compound & space group & system & method & remark & result & experiment \\
\hline
orthorhombic HfZr$_{2}$N & Immm, orthorhombic & (100) surface plane, slab thickness = 9.9 Å & GGA-PBEsol & - & density of states within about 0.2 eV of the Fermi energy 0.825 states/eV per atom & - \\
Y3PSb2 & I4/mmm & (100) surface, 10.5 Å film & r2SCAN+rVV10+SOC & - & calculated band gap E$_{g}$ 0.0 eV & - \\
orthorhombic Cu$_{2}$CdSnS$_{4}$ & Pmn2$_{1}$, orthorhombic & Hg-on-Cd substitution, 1 in every 4 substituted & HSE & - & calculated widest band gap in the vicinity of the Fermi level 1.160 eV; calculated energy separation between the highest filled and lowest empty states 1.160 eV & undoped Cu2CdSnS4 (tetragonal, I-42m): band gap = 1.4 eV \\
Y3Ru2Au & P4/mmm & (110) surface, 12.0 Å film & rev-vdW-DF2 & doubtful: it includes the strain energy of another functional's geometry & E$_{surf}$ 1.6 J/m² & - \\
orthorhombic ordered LaSe$_{0.5}$S$_{1.5}$ & Imm2, orthorhombic & - & N12 & - & electron effective mass 0.54 m₀ & - \\
tetragonal Na$_{2}$Fe$_{2}$OSe$_{2}$ & I4/mmm, tetragonal & - & GGA-PBEsol & - & S-wave velocity of the polycrystalline material 2.422 km s⁻¹; Θ$_{D}$ (elastic) 312.7 K & Debye temperature = 277 K (polycrystal, calorimetric, T^3 term of low-temperature heat capacity) \\
rhombohedral ordered Ga$_{0.75}$Al$_{0.25}$P$_{0.75}$Sb$_{0.25}$ & R3m, rhombohedral & (11-20) surface plane, slab thickness = 7.9 Å & HSE & - & electron affinity (EA) 3.9 eV & - \\
triclinic Mg$_{5}$Pd$_{4}$In$_{4}$ & P-1, triclinic & neutral B in an interstitial position, supercell of 26 atoms & optB88-vdW & - & density of states within about 0.4 eV of the Fermi energy 0.322 states/eV per atom & - \\